Computed values

Formula  Space group  Case  lab value  Functional  Remark  Result
Cs2SF4Cl2  I4/m  -  -  DFT (r2SCAN)  -  ΔHf -1.89 eV/atom
TaWGeSi3  P4mm  -  -  r2SCAN-L  -  near-Fermi-level density of states (DOS, window half-width ≈ 0.2 eV) 0.225 states/eV per atom
SrAgZnGa  R3m  -  -  BEEF-vdW  -  lowest zone-center optical phonon frequency (negative if imaginary) 54.18 cm^-1
GeH3Cl  Cmc21  -  -  rev-vdW-DF2  -  mean atomic volume 15.9 Å^3/atom
Ga5N2As2Sb  R3m  -1% biaxial strain in the (0001) plane  -  SevenNet-0 (machine-learned potential)  -  elastic strain energy 1.180 meV/atom; mean in-plane stress σ∥ (positive = tensile) -0.910 GPa
La2Co2RhNi  C2/m  -  -  DFT-PBEsol  -  E_mix (ref. La2Rh3Ni and La2Co3Ni, both R-3m) 0.190 meV/atom; Poisson's ratio νH in the Hill approximation 0.383; longitudinal wave velocity of the polycrystalline aggregate 4.148 km/s; transverse wave speed cT in a polycrystalline solid 1.803 km/s; Debye temperature derived from elastic moduli 239.9 K
Hf2Ir  I4/mmm  -  -  DFT (r2SCAN)  doubtful  λe-ph 0.276
YCuTl5  P4/mmm  -  -  HSEsol  -  mean atomic volume 24.3 Å^3/atom
MnAu5  P-62m  -  -  hybrid DFT (HSE06)  -  net magnetic moment μ 0.77 μ_B/atom
Rb2Li2ThO4  C2/m  -  -  SevenNet-l3i5 (machine-learned potential)  -  ΔHf -2.28 eV/atom
RbZnInBr6  P312  -  -  DFT-PBEsol  -  static relative permittivity 8.0
ZrVRu2  P4/mmm  -  -  PET-OMat-S (machine-learned potential)  -  VRH shear modulus G 57.16 GPa; VRH Young's modulus 156.3 GPa; elastic modulus C11 329.6 GPa; elastic modulus C12 112.5 GPa; elastic modulus C13 162.3 GPa; elastic modulus C33 242.6 GPa
ordered In0.5Al0.5N  P3m1  at 7.5 GPa  In0.5Al0.5N (alloy, wurtzite, P63mc): optical gap = 2.56 eV (film, sputtered on sapphire, degenerate n-type 10^20-10^21 cm-3, Burstein-Moss shifted)  hybrid DFT (HSE06)  -  calculated energy band gap 2.31 eV
ordered In0.2Al0.8P0.8As0.2  R3m  -  -  TASK  -  CBM effective mass 0.33 m_e
BaSrCa2Si2  Pmn21  -  -  SevenNet-l3i5+D3(BJ) (machine-learned potential)  -  ΔHf -0.48 eV/atom
Cd2HgCu2S5  R3m  -  -  DFT-PBEsol  -  mean atomic volume 21.2 Å^3/atom
ordered CdS0.4Se0.6  R3m  -0.5% biaxial strain in the (0001) plane  -  vdW-DF2  -  mean atomic volume 30.3 Å^3/atom
ReTiMoS6  P3m1  -  -  DFT-PBEsol  doubtful: it includes the strain energy of another functional's geometry  ΔHf -0.92 eV/atom
ordered Cd0.8Mg0.2Se0.4Te0.6  R3m  -  -  EV93  -  CBM effective mass 0.13 m_e
BaMg2O3  Immm  -1.5% biaxial strain in the (010) plane  -  DFT-PBEsol  -  a 3.515 Å; b 4.228 Å; unit-cell parameter c 10.44 Å; D_calc 5.005 g/cm³; average nearest-neighbor distance ⟨dNN⟩ 2.128 Å; shortest Mg–neighbor distance in the first coordination shell 1.989 Å
RuCu2  Cmcm  -  -  MACE-MPA-0 (machine-learned potential)  -  mean atomic volume 12.7 Å^3/atom
CsRbGeCl4  I4mm  +1% uniaxial strain along [110]  -  DFT (r2SCAN)  -  mean atomic volume 33.1 Å^3/atom
Pd2B  Pnnm  -2.4% biaxial strain in the (100) plane  -  hybrid DFT (HSE06)  -  calculated energy band gap 0.00 eV
GeF4  I-43m  at 3 GPa  GeF4 (I-43m) at ambient pressure: volume = 16.50 Å³/atom (diffraction)  MACE-MPA-0+D3(BJ) (machine-learned potential)  -  mean atomic volume 14.8 Å^3/atom
BeSe  P4/nmm  +1% uniaxial strain along [100], other dimensions held  -  PET-OMAD-S+D3(BJ) (machine-learned potential)  -  elastic strain energy 0.725 meV/atom; uniaxial stress (+ tensile, − compressive) 1.356 GPa
Ta2W3V4  P-3m1  -  -  MACE-MPA-0 (machine-learned potential)  -  ΔHf -0.05 eV/atom
HfRhP  P-62m  -  -  MACE-MPA-0 (machine-learned potential)  -  VRH shear modulus G 75.49 GPa; VRH Young's modulus 199.6 GPa; elastic modulus C11 275.5 GPa; elastic modulus C12 128.4 GPa; elastic modulus C13 151.0 GPa; elastic modulus C33 267.5 GPa
CdZn5SSe5  Cm  -  -  DFT-PBEsol  -  ΔHf -0.66 eV/atom
ordered NbAs0.125P0.875  Cmm2  -0.8% biaxial strain in the (010) plane  -  DFT (r2SCAN)  -  near-Fermi-level density of states (DOS, window half-width ≈ 0.4 eV) 0.220 states/eV per atom; elastic strain energy 2.102 meV/atom; mean in-plane stress σ∥ (positive = tensile) -2.628 GPa
Sr2SiN2F2  P-3m1  -  -  PET-MAD-S 1.6 (machine-learned potential)  -  elastic modulus C11 82.38 GPa; elastic modulus C12 40.11 GPa; elastic modulus C13 47.99 GPa; elastic modulus C33 143.6 GPa; elastic modulus C44 -1.11 GPa
Na2LiIrBr6  P-3m1  -  -  PET-OMat-S (machine-learned potential)  without LO-TO splitting  top zone-centre optical mode 245 cm^-1
ordered Sn0.5Ge0.5S0.5Te0.5  R3m  +1.6% biaxial strain in the (0001) plane  -  MACE-MPA-0 (machine-learned potential)  -  elastic strain energy 2.462 meV/atom; mean in-plane stress σ∥ (positive = tensile) 0.884 GPa